| formula | space group | system | method | remark | result | lab value |
|---|---|---|---|---|---|---|
| orthorhombic AlC2Nb4 | Cmcm | Ga substituting for Al, site fraction 1/4 | DFT-HSE06 | - | DOS near EF (about ±0.4 eV) 0.331 states/eV per atom | - |
| trigonal S8Ta2VW | P3m1 | neutral S vacancy (site 5 of 8), 36-atom simulation cell | DFT (LDA) | - | DOS near EF (about ±0.4 eV) 0.520 states/eV per atom; spin polarization ratio near the Fermi energy 6.04 %; total magnetic moment per cell 1.144 μ_B; largest local spin magnetic moment μ_spin 0.390 μ_B | - |
| tetragonal Nb8Ta | I4/mmm | - | mBEEF | - | DOS near EF (about ±0.4 eV) 1.387 states/eV per atom | - |
| orthorhombic Lu2S2Te(010) surface | Immm | thickness t = 10.4 Å | DFT-PBEsol | - | theoretical smallest direct gap 1.826 eV | - |
| hexagonal LaP2Pt2Sr | P63/mmc | neutral La on the Pt site, 48 atoms per supercell, pure elements as reference | PET-OMat-S (machine-learned potential) | - | formation energy 2.32 eV | - |
| orthorhombic NbS2Se6W3 | Imm2 | neutral Se vacancy (site 3 of 3), 24-atom simulation cell | r2SCAN+rVV10 | - | mean outward relaxation of the nearest neighbours around the defect -0.068 Å; greatest distance moved by any host atom 0.102 Å | - |
| CdInAsS | R3m | Cu substituting for Cd, 1 in 7 | DFT-HSE06 | - | substitution energy 1.63 eV | - |
| CsCl-type LaAg | Pm-3m | - | MS0 | - | theoretical bandgap 0.00 eV | band gap = 0 eV (a metal, no gap) |
| monoclinic Cd2SSe4Zn3(100) surface | C2 | thickness t = 4.6 Å | HISS | - | theoretical smallest direct gap 2.669 eV | - |
| tetragonal Al4CoNi2Pt | P4mm | - | DFT-HSE06 | - | magnetization M 0.18 μB per atom | - |
| tetragonal C4MoTa4 | I4/m | - | DFT-PBEsol | - | compression modulus 299 GPa | - |
| tetragonal plutonium oxychloride(100) surface | P4/nmm | thickness t = 9.8 Å | HISS | - | largest local spin magnetic moment μ_spin 4.379 μ_B | - |
| BO3Sb | - | Zn substituting for Sb in a sheet, site fraction 1/6 | DFT-r2SCAN | doubtful | conduction band minimum below the vacuum level 6.07 eV | - |
| tetragonal CuOSSc | P4/nmm | - | HISS | - | theoretical smallest direct gap 3.234 eV | - |
| rhombohedral MoN2Zr | R-3 | neutral Mo vacancy (site 1 of 2), 48 atoms per supercell, pure elements as reference | DFT (LDA) | doubtful: it includes the strain energy of another functional's geometry | formation energy 2.33 eV | - |
| perovskite zinc metagermanate | Pnma | Bi substituting for Ge, site fraction 1/8 | r2SCAN+D3(BJ) | doubtful: the k-mesh, or the interpolation on it, may be too coarse | total magnetic moment per cell 0.926 μ_B | - |
| Mo3AsP2 | R32 | - | DFT-HSE06 | doubtful: it includes the strain energy of another functional's geometry | formation energy -0.58 eV atom⁻¹ | - |
| Hf2Pt3S7Se3 | Cm | sheet, 2 layers | HSE06+D3(BJ) | doubtful | conduction band minimum below the vacuum level 4.55 eV | - |
| monoclinic MoS6SnW | Cm | two-dimensional crystal, 1-layer | r2SCAN+D3(BJ) | - | cleaving energy 0.39 J m-2 | - |
| Au2In2SnBi | R3m | (11-20) surface, 6.9 Å film | DFT-PBEsol | doubtful | DOS near EF (about ±0.2 eV) 0.508 states/eV per atom | - |
| monoclinic Ge2Nb2Ni(100) surface | C2/m | thickness t = 8.6 Å | DFT-HSE06 | - | work function φ 4.28 eV | - |
| In4Al3As7 | Imm2 | S substituting for As (next to 3 Al and 1 In), 1 in 14 | DFT-r2SCAN | - | cell parameter a 4.211 Å; lattice parameter b 29.45 Å; unit-cell edge length c 5.855 Å; mean distance between the dopant and its 4 nearest neighbours 2.536 Å; relative change in volume per atom 0.029 % | - |
| rhombohedral Br6MnSnTl2 | R-3 | - | PET-OMat-S (machine-learned potential) | - | polycrystalline shear modulus in the Voigt-Reuss-Hill approximation 6.32 GPa; polycrystalline Young's modulus (Hill) 17.23 GPa; elastic modulus C11 32.82 GPa; elastic modulus C12 20.30 GPa; elastic modulus C13 15.59 GPa; elastic modulus C33 24.05 GPa | - |
| trigonal Bi8NiPd3Pt4 | P-3m1 | - | DFT-PBEsol | - | cell volume per atom 22.0 Å³/atom | - |
| tetragonal OSeZn2(110) surface | I-42d | thickness t = 3.6 Å | DFT-HSE06 | - | surface energy 0.26 J m-2 | - |
| InGaAl2O6 | R3m | Zn substituting for Ga, 1 in 4 | DFT-r2SCAN | - | total magnetic moment per cell 1 μ_B; largest local spin magnetic moment μ_spin 0.377 μ_B | - |
| tetragonal lithium hexafluoroplatinate(IV) | P42/mnm | - | DFT-r2SCAN | - | formation energy -2.35 eV atom⁻¹ | - |
| Zr4N | Pm-3m | S substituting for N, 1 in 8 | DFT-PBEsol | doubtful | substitution energy 0.72 eV | - |
| Nb3Al2C | P4132 | Ni substituting for Al, 1 in 8 | DFT-HSE06 | doubtful: it includes the strain energy of another functional's geometry | substitution energy 0.06 eV | - |
| rutile stannic oxide | - | - | DFT-HSE06 | - | cell volume per atom 12.0 Å³/atom | volume = 11.92 Å³/atom (diffraction) |
| orthorhombic perovskite GaO3Y | - | - | MACE-MPA-0+D3(BJ) (machine-learned potential) | - | cell volume per atom 11.2 Å³/atom | - |
| CsH2N | - | slab model of the (110) surface, ~10 Å thick, indexed on the ordered crystal's axes | DFT-HSE06 | - | conduction band minimum below the vacuum level 0.79 eV | - |